{"compound": "Mo2Ru3Ni", "space_group": "P3m1", "system": "(11-20) surface, 5.4 Å film", "method": "HSE06 hybrid DFT", "computed band gap [eV]": 0.00}
{"compound": "PdAuSb2", "space_group": "P-3m1", "system": "(10-10) surface, 7.4 Å film", "method": "r2SCAN meta-GGA", "mean distance to the nearest neighbour [Å]": 2.711, "distance between the film's outermost nuclei [Å]": 5.872, "shortest distance between two atoms [Å]": 2.669}
{"compound": "Pb2Cd2S3Te", "space_group": "Cm", "method": "r2SCAN meta-GGA", "mean electron effective mass [electron masses]": 0.27}
{"compound": "Y2CBrCl", "space_group": "P1", "method": "r2SCAN+D3(BJ)", "remark": "doubtful", "hole mass (harmonic mean over directions) [m_e]": 1.163}
{"compound": "Ag2HgSI2 (100)", "space_group": "Cmc2_1", "system": "20.3 Å thick film", "method": "DFT (PBEsol)", "ionization potential [eV]": 5.63}
{"compound": "CsCo2P2 (101)", "space_group": "I4/mmm", "system": "14.1 Å thick film", "method": "optPBE-vdW", "work function [eV]": 4.06}
{"compound": "In3Ga3AsSb5", "space_group": "P3m1", "system": "Va_In^{0} center (site 1 of 3), 36-atom supercell, referenced to the pure elements", "method": "PET-OMat-S (machine-learned potential)", "formation energy [eV]": 2.00}
{"compound": "Hf2ZrTiSe8", "space_group": "C2/m", "system": "sheet, 2 layers thick", "method": "HLE17", "electron affinity [eV]": 6.60}
{"compound": "C15 TiCo2", "system": "Al_Co center, sublattice concentration 1/16", "method": "HSE06 hybrid DFT", "substitution energy [eV]": -1.75}
{"compound": "Rb2CuCl2Br2", "space_group": "Cmce", "system": "(001) surface, 7.1 Å film", "method": "r2SCAN meta-GGA", "computed band gap [eV]": 1.06, "observed": "bulk Rb2CuCl2Br2 (Cmce): optical gap = 1.88 eV (powder, called the band gap by the source)"}
{"compound": "Mo2C", "space_group": "P-31m", "system": "Nb substituting for Mo, 1 in 18", "method": "DFT (PBEsol)", "density of states within about 0.4 eV of the Fermi level [states/eV per atom]": 0.620}
{"compound": "CaPtAl", "space_group": "Pnma", "system": "(100) surface, 3.5 Å film", "method": "WC", "work function [eV]": 3.21}